DFT results

Crystal	Space group	System	observed	Functional	Remark	Result
La4PbSb2	I-42d	+0.8% biaxial strain in the (001) plane	-	SCAN	-	theoretical band gap 0.00 eV
Sn2GeSi5	Pm	-	-	DFT-PBEsol	-	average volume per atom 24.1 A^3/atom
orthorhombic BaTiO3	-	-	volume 12.87 Å³/atom (diffraction)	SevenNet-0 (machine-learned potential)	-	average volume per atom 13.6 A^3/atom
monoclinic AlNbO4	C2/m	+1% uniaxial strain along [100]	AlNbO4 (C2/m): a = 12.156, b = 3.735, c = 6.489 Å (X-ray powder diffraction, on the paper's own axes)	DFT-PBE	-	lattice parameter a 12.37 Å; b 3.777 Å; unit-cell edge length c 6.528 Å; mass density 4.213 g/cm^3; average nearest-neighbour interatomic distance 1.871 Å; shortest Al–X distance (X in the first shell) 1.866 Å
ordered InTe0.5S0.5	Fmmm, orthorhombic	-1% (001) biaxial strain	-	DFT-r2SCAN	-	average volume per atom 29.8 A^3/atom
Na2VAlO4	C2/m, monoclinic	spin polarization neglected	-	revPBE	-	DOS near E_F (about ±0.4 eV) 0.577 states/eV per atom
kagome LuMn6Sn6	P6/mmm	no spin	-	DFT (LDA)	doubtful	DOS near E_F (about ±0.4 eV) 1.675 states/eV per atom
Pb2NI	R-3m, rhombohedral	-	-	PET-MAD-S 1.6 (machine-learned potential)	-	K_0 52 GPa
GePbC	P3m1	-	-	DFT-PBE	doubtful: it includes the strain energy of another functional's geometry	ΔE_f 0.86 eV per atom
MgCo6Si4Ge2	P3m1, trigonal	(0001)-plane biaxial strain: +2%, cell clamped out of plane	-	DFT-PBEsol	-	average nearest-neighbour interatomic distance 2.364 Å; shortest Ge–X distance (X in the first shell) 2.383 Å; longest Ge bond length in the first coordination shell 2.605 Å
KLuS2	R-3m	-1.5% biaxial strain in the (10-10) plane	-	DFT-r2SCAN	-	ε_s 10.6
HfNbCN	R3m, rhombohedral	-	-	PET-OMat-S (machine-learned potential)	-	average volume per atom 11.7 A^3/atom